Calculated properties

Within PET-MAD-S 1.6 (machine-learned potential), Ge<sub>2</sub>HfTi [Cmmm, #65] (+2.25% (100) biaxial strain) is found to have an atomic volume of 17.7 Å^3/atom. Within MACE-MPA-0 (machine-learned potential), C<sub>2</sub>Ga<sub>2</sub>In [I4/mmm, #139] is found to have an atomic volume of 13.7 Å^3/atom. Within rev-vdW-DF2, HfSe<sub>4</sub>Ti [R-3m, #166] (at a pressure of 6 GPa) is found to have an atomic volume of 19.4 Å^3/atom. FeNi<sub>2</sub>Pt<sub>3</sub> [P2/m, #10] (+0.8% (001) biaxial strain) was studied in PET-OMat-S (machine-learned potential), where its atomic volume equals 13.5 Å^3/atom. Within DFT (PBE), Al<sub>2</sub>Ge<sub>3</sub>Li<sub>2</sub>O<sub>12</sub>Si [P1, #1] is found to have an atomic volume of 10.8 Å^3/atom. CuO<sub>6</sub>Zn<sub>5</sub> [P3m1, #156] was studied in DFT (PBE), where its atomic volume equals 12.2 Å^3/atom. Within DFT (PBE), Hf<sub>3</sub>O<sub>8</sub>Zr [P-4m2, #115] (at a pressure of 12 GPa) is found to have an atomic volume of 10.7 Å^3/atom. Si<sub>3</sub>Sn<sub>2</sub> [R-3m, #166] was studied in DFT (r2SCAN), where its atomic volume equals 25.6 Å^3/atom. CoPdNi2 [C2/m] (+2% uniaxial strain along [100]) was studied in DFT (PBEsol), where its atomic volume equals 11.7 Å^3/atom. Within PBE+D3(BJ), HgS<sub>2</sub>Zn [P6<sub>3</sub>mc, #186] (uniaxial [1-100] strain of +1.5%) is found to have an atomic volume of 22.3 Å^3/atom. Na<sub>2</sub>O<sub>2</sub>Pt [Immm, #71] was studied in PET-OMAD-S (machine-learned potential), where its atomic volume equals 13.6 Å^3/atom. Measurements on Na2O2Pt (Immm) find a volume of 13.71 Å³/atom (diffraction). BInSb<sub>2</sub> [R3m, #160] was studied in DFT (PBE), where its atomic volume equals 27.3 Å^3/atom. Ba<sub>2</sub>NbO<sub>6</sub>Ti [P4/mmm, #123] was studied in PET-OMat-S (machine-learned potential), where its atomic volume equals 13.8 Å^3/atom. Within GFN1-xTB (tight binding), TaWMo2S8 [Pmm2] (+3.6% uniaxial strain along [100]) is found to have an atomic volume of 17.6 Å^3/atom. Within PBE+D3(BJ), WMo₂ReS₈ [No. 156] (ε_biax = +1.5% in the (0001) plane) is found to have an atomic volume of 17.6 Å^3/atom. C54 TiSi2 [Fddd] (at 12 GPa) was studied in DFT-LDA, where its atomic volume equals 12.7 Å^3/atom. Measurements on TiSi2 (Fddd) at ambient pressure find a volume of 14.14 Å³/atom (diffraction). Pt<sub>5</sub>Y [P6/mmm, #191] was studied in PET-OMat-S (machine-learned potential), where its atomic volume equals 18.4 Å^3/atom. Within DFT (PBE), SnCrO5 [I4mm] (at 1.5 GPa) (remark: doubtful) is found to have an atomic volume of 17.2 Å^3/atom. Mg<sub>4</sub>Se<sub>3</sub>Te [R3m, #160] (-2% (0001) biaxial strain) was studied in SevenNet-0 (machine-learned potential), where its atomic volume equals 27.9 Å^3/atom. Within PET-MAD-S 1.6 (machine-learned potential), AsNbP [Cm, #8] is found to have an atomic volume of 17.2 Å^3/atom. Within WC, CdTe (cadmium(II) telluride) (uniaxial [111] strain of -0.5%) is found to have an atomic volume of 34.4 Å^3/atom. Experiment gives unstrained CdTe (F-43m) a volume of 34.01 Å³/atom (diffraction). Mn<sub>2</sub>SSe [C222, #21] was studied in DFT (PBE), where its atomic volume equals 22.4 Å^3/atom. SiO<sub>2</sub> (silicon(IV) oxide) [Ama2, #40] (-1% (100) biaxial strain) was studied in non-SCC DFTB (tight binding), where its atomic volume equals 13.9 Å^3/atom. Experiment gives unstrained SiO2 (P3221) a volume of 12.56 Å³/atom (298 K, diffraction). C<sub>2</sub>NbTa [R-3m, #166] (+1.5% (0001) biaxial strain) was studied in PET-MAD-S 1.6 (machine-learned potential), where its atomic volume equals 11.4 Å^3/atom.